DFT results

| crystal | space group | theory | result | experiment |
|---|---|---|---|---|
| InB3N4 | P-43m | PET-OMat-S (machine-learned potential) | lowest optical phonon at the zone centre (negative if imaginary) 245.7 cm⁻¹ | - |
| ditantalum boride | P-3m1 | DFT (PBEsol) | lowest optical phonon at the zone centre (negative if imaginary) 129.3 cm⁻¹ | - |
| stishovite (SiO2) | P42/mnm | DFT (PBEsol) | lowest optical phonon at the zone centre (negative if imaginary) 211.6 cm⁻¹; mean lattice thermal conductivity at 300 K 80.50 W/(m K); lattice thermal conductivity across the c axis at 300 K 62.93 W/(m K); lattice thermal conductivity along the c axis at 300 K 115.6 W/(m K); mean lattice thermal conductivity at 300 K with a single isotope of each element 82.22 W/(m K) | thermal conductivity 80 W/(m K) (single crystal, 295 K, time-domain thermoreflectance) |
| VAlN2 | P-4m2 | MACE-MPA-0 (machine-learned potential) | lowest optical phonon at the zone centre (negative if imaginary) 182.8 cm⁻¹ | - |